With GGA-PBE, we obtain for trigonal Ni2Pt3 [P-3m1] a volume per atom of 14.9 Å³ per atom.
Calculations on hexagonal SiC [P-6m2] (biaxially strained by -0.5% in the (0001) plane) with GFN1-xTB (tight binding) (remark: doubtful: it relaxed to a cell whose proportions differ from the given one's by over 8%) yield a volume per atom of 15.9 Å³ per atom. As measured, unstrained SiC (R3m) has a volume of 10.33 Å³/atom (diffraction).
Calculations on marcasite-type RuAs2 [Pnnm] with GGA-PBEsol yield a volume per atom of 16.6 Å³ per atom. In the lab, it shows a volume of 16.61 Å³/atom (diffraction).
With PET-OMAD-S (machine-learned potential), we obtain for alpha-KHF2 [I4/mcm] a volume per atom of 13.4 Å³ per atom. Experimentally, it has a volume of 13.68 Å³/atom (diffraction).
With RPBE, we obtain for CsCl-type TiRu a volume per atom of 14.9 Å³ per atom. Experimentally, it has a volume of 14.42 Å³/atom (diffraction).
Calculations on NaNCO [R3m] (-2% biaxial strain in the (11-20) plane) with PET-OMat-S (machine-learned potential) yield a volume per atom of 14.5 Å³ per atom. Experiment gives unstrained NaNCO (R3m) a volume of 13.93 Å³/atom (diffraction).
With r²SCAN, we obtain for cubic BiAgMg [F-43m] a volume per atom of 24.7 Å³ per atom.
Calculations on cubic PbLa3Te4 [Pm-3m] with DFT-LDA yield a volume per atom of 32.4 Å³ per atom.
Calculations on fluorite CdF2 [Fm-3m] (at 3 GPa) with WC yield a volume per atom of 12.8 Å³ per atom. When CdF2 (Fm-3m) at ambient pressure is measured, the volume is 13.03 Å³/atom (diffraction).
Calculations on C15 LaRh2 [Fd-3m] with GGA-PBE yield a volume per atom of 19.1 Å³ per atom. Experimentally, it has a volume of 18.49 Å³/atom (diffraction).
With PET-OMAD-S (machine-learned potential), we obtain for layered RhLiO2 (biaxially strained by -1% in the (0001) plane) a volume per atom of 9.2 Å³ per atom.
With GGA-PBEsol, we obtain for L12 Al3Sc (at 10 GPa) a volume per atom of 15.4 Å³ per atom.
Calculations on 2H delafossite InCuO2 with PET-MAD-S 1.6+D3(BJ) (machine-learned potential) yield a volume per atom of 13.5 Å³ per atom. As measured, InCuO2 (R-3m) has a volume of 13.60 Å³/atom (diffraction).
With GGA-PBE, we obtain for trigonal AlBN2 [P3m1] (biaxially strained by -2.4% in the (10-10) plane) a volume per atom of 8.2 Å³ per atom.
Calculations on tetragonal CuNa2KO2 [I4mm] (at 8 GPa) with DFT-LDA yield a volume per atom of 13.6 Å³ per atom.
Calculations on nickeline (NiAs) [P63/mmc] with DFT-LDA yield a volume per atom of 13.6 Å³ per atom. Experiment gives it a volume of 14.07 Å³/atom (diffraction).
Calculations on β-AlLi with PBE+D4 yield a volume per atom of 15.6 Å³ per atom.
Calculations on CsCl-type SiRu with PET-OMat-S (machine-learned potential) yield a volume per atom of 12.7 Å³ per atom.
With MACE-MPA-0+D3(BJ) (machine-learned potential), we obtain for zinc-blende BeSe [F-43m] (at 5 GPa) a volume per atom of 16.3 Å³ per atom.
With GGA-PBE, we obtain for rocksalt KI (at 3 GPa) a volume per atom of 38.4 Å³ per atom. Experiment gives KI (Fm-3m) at ambient pressure a volume of 43.78 Å³/atom (diffraction).
Calculations on Mo2TaWN2 [P4mm] with revPBE yield a volume per atom of 12.4 Å³ per atom.
With GGA-PBEsol, we obtain for fcc Ca a volume per atom of 40.6 Å³ per atom. In experiments on it, the volume is 43.63 Å³/atom (299 K, diffraction).
With CHGNet 0.3.0 (machine-learned potential), we obtain for cubic InTe [Fm-3m] a volume per atom of 31.1 Å³ per atom. In experiments on it, the volume is 29.22 Å³/atom (diffraction).
Calculations on hexagonal SnPdAu2 [P-6m2] with MACE-MPA-0 (machine-learned potential) yield a volume per atom of 21.8 Å³ per atom.
Calculations on D022 TiAl3 [I4/mmm] (at 3 GPa) with rVV10 yield a volume per atom of 15.4 Å³ per atom.
Calculations on NaSbN2 [R-3m] with DFT-LDA yield a volume per atom of 12.5 Å³ per atom.
With MACE-MPA-0 (machine-learned potential), we obtain for NaIn [Fd-3m] a volume per atom of 25.9 Å³ per atom. Measurements on it find a volume of 24.63 Å³/atom (diffraction).
With GGA-PBE, we obtain for rock-salt ScAs [Fm-3m] (+1% biaxial strain in the (001) plane) a volume per atom of 20.9 Å³ per atom. Experimentally, unstrained ScAs (Fm-3m) has a volume of 20.39 Å³/atom (diffraction).
With PET-OMAD-S (machine-learned potential), we obtain for cubic GeC7 [P-43m] a volume per atom of 7.1 Å³ per atom.
Calculations on rhombohedral Y2C [R-3m] with r²SCAN yield a volume per atom of 23.2 Å³ per atom. When it is measured, the volume is 22.71 Å³/atom (diffraction).
With SevenNet-0 (machine-learned potential), we obtain for tetragonal Au2Ag [I4/mcm] a volume per atom of 19.0 Å³ per atom.
Calculations on α-quartz SiO2 (biaxially strained by -1.2% in the (0001) plane) with BKS (force field) yield a volume per atom of 12.5 Å³ per atom. As measured, unstrained SiO2 (P3221) has a volume of 12.56 Å³/atom (diffraction).